1. monoclinic InCu₇O₄ (space group P2/m, no. 10), under uniaxial strain of -1.5% in the [001] direction: DFT (PBE) volume per atom 14.7 Å³/atom
2. monoclinic CdHgZn₂S₄ (space group Cm, no. 8), under biaxial strain of -3.6% in the (010) plane, other dimensions fixed: Stillinger-Weber (force field) E_strain 38.38 meV atom⁻¹, mean in-plane stress σ∥ (positive = tensile) -8.313 GPa
3. trigonal PbHgTe₂ (space group P3m1, no. 156): PBE+D3 (remark: without LO-TO splitting) ω_max(Γ) 137 cm^-1
4. VSnS₄, nanosheet: DFT (PBE) mean nearest-neighbour distance 2.425 Å, thickness excluding van der Waals radii 2.873 Å, lattice parameter a 3.470 Å, length of lattice vector b 6.292 Å, average nearest-neighbor distance at the 6-coordinate V site 2.403 Å
5. ZrSn₃S₈, nanosheet, +1.5% in-plane uniaxial strain perpendicular to the shortest lattice vector, other dimensions fixed: DFT-LDA (remark: doubtful: the differences between the cells may be largely numerical noise or rounding) directionally averaged hole effective mass (harmonic mean) 0.360 m_e
6. PdTe2, sheet, +2% biaxial strain in its plane: MACE-MPA-0 (machine-learned potential) (remark: without LO-TO splitting) ω_max(Γ) 200 cm^-1
7. tetragonal WNi (space group P4/mmm, no. 123), -0.8% (001) biaxial strain: DFT (PBEsol) minimum optical phonon frequency ω_min at the Γ point (imaginary modes negative) 175.0 cm^-1
8. monoclinic Co₈Si₃Ge (space group Pm, no. 6), +0.5% (001) biaxial strain: DFT (PBE) lattice parameter a 4.955 Å, length of lattice vector b 3.755 Å, c-axis length 7.058 Å, D_calc 7.945 g/cc, mean nearest-neighbour distance 2.322 Å, shortest bond length from Ge to its first coordination sphere 2.341 Å
9. monoclinic ScAlNb₂O₈ (space group Cm, no. 8), in the LuAlNb₂O₈ lattice: rSCAN conduction-band effective mass 1.24 m_e
10. rhombohedral LuYAl₂O₆ (space group R32, no. 155): r2SCAN meta-GGA (remark: doubtful: it includes the strain energy of another functional's geometry) formation energy per atom -3.68 eV per atom
11. orthorhombic SiGe (space group Pmna, no. 53): PW91 minimum optical phonon frequency ω_min at the Γ point (imaginary modes negative) 72.07 cm^-1
12. bcc indium: vdW-DF-cx bulk modulus K 38 GPa [observed: In (I4/mmm): bulk modulus = 41.1 GPa (300 K)]
13. rhombohedral Sc₂SSeTe (space group R3m, no. 160): PBE+D3(BJ) volume per atom 24.4 Å³/atom
14. rhombohedral Y₂Sc₂InN₅ (space group R3m, no. 160), +1.5% (0001) biaxial strain: PET-OMat-S+D3(BJ) (machine-learned potential) volume per atom 13.0 Å³/atom
15. trigonal WMoN₂ (space group P3m1, no. 156), under biaxial strain of +3% in the (101̄0) plane, other dimensions fixed: r2SCAN meta-GGA (remark: doubtful: the average over energy may be far from the value at the Fermi level itself, and can even change the other way) DOS within ~0.2 eV of EF 0.720 states/eV per atom
16. cubic MoSi₂ (molybdenum disilicide) (space group Fm3̄m, no. 225): BLYP volume per atom 17.9 Å³/atom [observed: MoSi2 (I4/mmm): volume = 13.42 Å³/atom (diffraction)]